At the PET-OMat-S (machine-learned potential) level, TiCoSi (No. 189) shows a formation energy of -0.78 eV/atom.
According to PBEsol+D3(BJ)-ATM, KBaSnBiO6 (F-43m) (at 12 GPa) has a volume of 13.1 Å³/atom.
According to ADP (force field), hcp Ni (P63/mmc) (-2.4% biaxial strain in the (11-20) plane) has a volume of 10.6 Å³/atom. When unstrained Ni (Fm-3m) is measured, the volume is 10.94 Å³/atom (293 K, diffraction).
At the PBEsol level, bismuth arsenide (BiAs) (No. 160) shows a density of 8.681 g/cm³, a mean distance to the nearest neighbour of 2.823 Å, a lattice constant a of 4.181 Å, a lattice constant c of 10.76 Å and a mean distance from the As site to its 6 nearest neighbours of 3.019 Å.
According to MACE-MPA-0 (machine-learned potential), GaAlO3 (No. 167) has a lowest optical phonon at the zone centre (negative if imaginary) of -166.2 cm⁻¹.
According to PET-MAD-S 1.6 (machine-learned potential), Sn2Si3GeN8 (No. 6) has a volume of 12.5 Å³/atom.
According to PBEsol, CsCl-type MgPd (No. 221) (+2% uniaxial strain along [001]) (remark: doubtful) has an energy relative to the unstrained cell of -1.786 meV/atom.
At the PBEsol level, In6GaP2As5 (No. 160) shows a formation energy of -0.20 eV/atom.
At the CHGNet 0.3.0 (machine-learned potential) level, titania (TiO2) (No. 137) (on the lattice of HfO2) (remark: without LO-TO splitting) shows a highest zone-center phonon of 555 cm-1. As measured, unstrained TiO2 (rutile, P42/mnm) has a highest zone-centre phonon of 24.78 THz, or 826.6 cm⁻¹ (B2g mode, Raman scattering).
According to EAM (force field), FePtPdNi (No. 47) (-1% uniaxial strain along [001]) has an energy relative to the unstrained cell of 0.360 meV/atom and a uniaxial stress, positive in tension of -0.881 GPa.
At the vdW-DF-cx level, Chevrel-phase LiMo6Se8 (R-3) shows a computed band gap of 0.00 eV. Experiment gives it a band gap of 0 eV (a metal, no gap).
According to MACE-MPA-0 (machine-learned potential), tantala (Ta2O5) (No. 65) (started as Cmmm) has a volume of 14.2 Å³/atom. Measurements on Ta2O5 (Pmmm) find a volume of 12.73 Å³/atom (diffraction).
At the PBEsol level, SnSi2O6 (No. 5) shows a density of 3.532 g/cm³, a mean distance to the nearest neighbour of 1.662 Å, a lattice constant a of 9.196 Å, a lattice constant b of 4.870 Å, a lattice constant c of 5.687 Å and a β of the conventional cell of 90.70 °.
At the PBEsol level, LaSi2NbO8 (No. 119) (+2.4% biaxial strain in the (100) plane, other dimensions held) (remark: doubtful: the k-points may have missed a band edge, or a crossing of bands) shows an electron effective mass of 2.69 m_e.
At the PBEsol level, HfZr2CN2 (No. 156) (-2.4% uniaxial strain along [0001]) shows a computed band gap of 0.00 eV.
According to LDA, TaOS (No. 65) has a density of states within about 0.2 eV of the Fermi level of 0.524 states/eV per atom.
According to GW (G0W0 from PBE), SnC3O8 (No. 5) has a computed smallest direct gap of 5.265 eV.
According to HSE06, Pb3SnSe4 (No. 123) (+2.4% uniaxial strain along [110]) (remark: doubtful: it includes the strain energy of another functional's geometry) has an energy relative to the unstrained cell of 10.69 meV/atom.
At the PBE0@PBE level, Mg2GeSiN4 (No. 4) shows a computed band gap of 5.55 eV.
At the PBE level, yttrium monotelluride (YTe) (No. 216) shows a density of states within about 0.2 eV of the Fermi level of 0.709 states/eV per atom, a mean Fermi velocity of 4.449 10⁵ m/s, a shear modulus (Hill average) of 1.95 GPa, a Young's modulus (Hill average) of 5.76 GPa and an energy relative to the P-6m2 structure of 407.2 meV/atom.
According to WC, CaMoO2S (P4/mmm) has a density of states within about 0.2 eV of the Fermi level of 0.473 states/eV per atom.
At the PBEsol level, CdMnO2 (No. 166) (remark: doubtful) shows a density of states within about 0.2 eV of the Fermi level of 0.166 states/eV per atom and a spin polarisation near the Fermi level of 84.65 %.
According to PBE, Na2VF6 (No. 164) has a volume of 12.8 Å³/atom.
According to PBE, CdSn2O3 (No. 12) (+2.4% uniaxial strain along [010]) has a hole mass (harmonic mean over directions) of 1.930 m_e, an energy relative to the unstrained cell of 4.173 meV/atom and a uniaxial stress, positive in tension of 2.952 GPa.